Calculated properties

With PBE, we obtain for NiCoMn2 (space group Pmmm, no. 47) (under biaxial strain of +2.25% in the (100) plane, other dimensions fixed) a magnetic moment of 0.31 μB/atom.
With WC, we obtain for Ni (space group Fm-3m, no. 225) (+1.5% isotropic strain within the (001) plane) a magnetic moment of 0.65 μB/atom. When unstrained Ni (fcc, Fm-3m) is measured, the saturation moment per atom is 0.606 μB (0 K).
Calculations on TiNb2MoN4 (space group P3m1) (-0.5% biaxial strain in the (11-20) plane) with revPBE yield a density of states within about 0.2 eV of the Fermi level of 0.401 states/eV per atom.
Calculations on InScYN3 (space group C2/m, no. 12) (at 8 GPa) with PBEsol yield a volume of 12.2 Å³/atom.
Calculations on SnGeSb2Te5 (space group R3m, no. 160) with LDA yield a volume of 30.4 Å³/atom.
With PET-MAD-S 1.6 (machine-learned potential), we obtain for PtIrSi2 (space group P21/m, no. 11) (-1.5% isotropic strain within the (100) plane) an energy relative to the unstrained cell of 7.130 meV/atom and a mean in-plane stress, positive in tension of -5.232 GPa.
With GLLB-SC, we obtain for SnSe2 (space group P-3m1, no. 164) (lattice parameters set to SnS2 values) a calculated band gap of 0.48 eV. In the lab, unstrained SnSe2 (1T layered hexagonal (trigonal), P-3m1) shows a band gap of 1.0 eV (optical absorption).
With LAK, we obtain for TiMo2NbO8 (space group Cmm2) a calculated band gap of 0.00 eV.
With PBEsol, we obtain for Ni9LaMg2 (space group R-3m, no. 166) (-0.5% isotropic strain within the (0001) plane) (remark: doubtful) a magnetic moment of 0.15 μB/atom.
Calculations on B4AlNP4 (space group R3m, no. 160) with PET-OMat-S (machine-learned potential) yield a shear modulus (Hill average) of 135.5 GPa, a Young's modulus (Hill average) of 314.5 GPa, an elastic constant C11 of 358.0 GPa, an elastic constant C12 of 57.70 GPa, an elastic constant C13 of 44.99 GPa and an elastic constant C33 of 379.7 GPa.
Calculations on AlNi2As (space group Pmc21, no. 26) (-2% isotropic strain within the (010) plane) with PBE yield a volume of 13.4 Å³/atom.
Calculations on HfFe2CaO6 (space group R32, no. 155) (at 6 GPa) with PBEsol yield a density of states within about 0.2 eV of the Fermi level of 0.579 states/eV per atom, a spin polarisation near the Fermi level of -91.34 % and a largest spin moment on one atom of 0.871 μB.
With PET-MAD-S 1.6+D3(BJ) (machine-learned potential), we obtain for ordered In0.4Ga0.6As (space group C2, no. 5) a volume of 24.5 Å³/atom.
Calculations on CoMg2 (space group P6222, no. 180) with PBEsol yield a density of 3.581 g/cm³, a mean distance to the nearest neighbour of 2.612 Å, a lattice constant a of 5.095 Å, a lattice constant c of 13.31 Å and a mean distance from the Co site to its 10 nearest neighbours of 2.628 Å.
Calculations on Ti2TaNb3N6 (space group Cm) (+2.4% biaxial strain in the (100) plane) with PBE yield an energy relative to the unstrained cell of 23.31 meV/atom and a mean in-plane stress, positive in tension of 13.07 GPa.
Calculations on W2NbCN2 (space group P-6m2, no. 187) (-1.2% axial strain in the [0001] direction) with LDA yield a density of states within about 0.2 eV of the Fermi level of 0.273 states/eV per atom, an energy relative to the unstrained cell of 3.658 meV/atom and a uniaxial stress, positive in tension of -9.663 GPa.
Calculations on Al2AsSb (space group R3m) (-1.5% biaxial strain in the (0001) plane) with PBE yield an energy relative to the unstrained cell of 4.966 meV/atom and a mean in-plane stress, positive in tension of -1.973 GPa.
Calculations on a sheet of Si with revPBE+D3(BJ) yield a lowest optical phonon at the zone centre (negative if imaginary) of -134.8 cm⁻¹.
With PBEsol, we obtain for CuZr (space group Cmcm) (+3% uniaxial strain along [001], other dimensions held) a mean distance to the nearest neighbour of 2.669 Å, a shortest distance from Zr to its first shell of neighbours of 2.765 Å and a longest distance from Zr to its first shell of neighbours of 3.353 Å.
Calculations on BiAlO3 (space group P63/mmc) (on the lattice of LuAlO3) with r²SCAN yield a hole mass (harmonic mean over directions) of 1.214 m_e.
Calculations on MnFePdNi5 (space group P4/mmm) (-1.5% biaxial strain in the (001) plane) with PBEsol yield a volume of 11.2 Å³/atom.
Calculations on TaTiC2 (space group P4/mmm, no. 123) (lattice parameters set to ZrTaC2 values) with PBE yield a density of states within about 0.2 eV of the Fermi level of 0.342 states/eV per atom and a mean Fermi velocity of 6.237 10⁵ m/s.
With PET-MAD-S 1.6+D3(BJ) (machine-learned potential), we obtain for Ga3As2P (space group P3m1, no. 156) a formation energy of -0.46 eV/atom.
Calculations on CoAuSn8 (space group C222) with r²SCAN yield a volume of 23.7 Å³/atom.